Simulation summary

## PtNi3Si4 in Cmc21, No. 36, +1.6% uniaxial strain along [010], other dimensions held
PET-OMAD-S (machine-learned potential) results
energy relative to the unstrained cell: 2.409 meV/atom
uniaxial stress, positive in tension: 3.742 GPa

## SbB3N4 in P-6m2, No. 187
r2SCAN+rVV10 results
density of states within about 0.2 eV of the Fermi level: 0.286 states/eV per atom

## zinc blende GaN, -1.5% uniaxial strain along [111]
r2SCAN+D3(BJ) results
volume: 11.5 Å³ per atom
expt.: unstrained GaN (P63mc): volume = 11.52 Å³/atom (diffraction)

## CsLaIrO4 in I4mm, No. 107, on the lattice of RbLaIrO4
rSCAN results
density of states within about 0.2 eV of the Fermi level: 0.578 states/eV per atom

## SrCr2Mn2O8 in C2/m, No. 12
PBE+U results
magnetic moment: 0.92 μB per atom

## RbAgF3 in Pm-3m, No. 221
DFT (PBEsol) results
density of states within about 0.2 eV of the Fermi level: 0.273 states/eV per atom

## ordered Ge0.1Si0.9 in Cm, No. 8
SCAN results
volume: 20.2 Å³ per atom

## ordered Hf0.5Zr0.5N in P4/mmm, No. 123
DFT (PBEsol) results
remark: without LO-TO splitting
highest zone-center phonon: 526 cm⁻¹

## NiPt in P3m1, no spin
DFT (PBEsol) results
remark: doubtful: it includes the strain energy of another functional's geometry
energy relative to the ferromagnetic start: 50.49 meV per Ni atom

## alpha-LiAlO2, at 6 GPa
DFT (PBE) results
hole mass (harmonic mean over directions): 1.732 m_e

## MoCrTe4 in P-6m2, No. 187
rev-vdW-DF2 results
magnetic moment: 0.34 μB per atom

## Hf4ZnSi in I422, No. 97, -2% uniaxial strain along [110]
DFT (PBE) results
density of states within about 0.2 eV of the Fermi level: 1.028 states/eV per atom
energy relative to the unstrained cell: 3.765 meV/atom
uniaxial stress, positive in tension: -3.043 GPa

## K6IrCrF12 in R-3m
DFT (PBE) results
calculated band gap: 2.30 eV

## HfSe2, isolated sheet
r2SCAN meta-GGA results
calculated band gap: 1.03 eV

## YZn3PAs2 in P-6m2, No. 187, +2.25% biaxial strain in the (11-20) plane
DFT-LDA results
strain normal to the (11-20) plane: -1.943 %

## In3Au3GaSb in R3m, No. 160
DFT (PBE) results
volume: 23.9 Å³ per atom

## Pb2SeCTe5 in P3m1, No. 156, on the lattice of Sn2SeCTe5
optB88-vdW results
calculated band gap: 0.00 eV

## Mn2S2Se, isolated sheet, on the lattice of Ti2S2Se
DFT (PBEsol) results
remark: doubtful
magnetic moment: 1.60 μB per atom

## Ge2COS in Cc, No. 9, -0.75% biaxial strain in the (001) plane
MACE-MPA-0 (machine-learned potential) results
energy relative to the unstrained cell: 0.591 meV/atom
mean in-plane stress, positive in tension: -0.716 GPa

## cubic PbTiO3 in Pm-3m, No. 221, started as Pmmm
DFT (PBEsol) results
energy relative to the Pm-3m structure: 0.00 meV/atom

## PtNi5Si3 in Amm2, No. 38, -2.4% biaxial strain in the (001) plane
PET-OMat-S (machine-learned potential) results
remark: doubtful: it relaxed to a cell whose proportions differ from the given one's by over 8%
volume: 11.8 Å³ per atom

## diamond-cubic Si in Fd-3m, at 8 GPa
HSE06@PBE results
calculated band gap: 1.03 eV
expt.: Si (Fd-3m) at ambient pressure: band gap = 1.11 eV (300 K)

## In2GaAlO4 in P-6m2
DFT (PBE) results
volume: 12.7 Å³ per atom

## rutile (TiO2), +2.4% biaxial strain in the (001) plane
r2SCAN meta-GGA results
energy relative to the unstrained cell: 12.50 meV/atom
mean in-plane stress, positive in tension: 8.317 GPa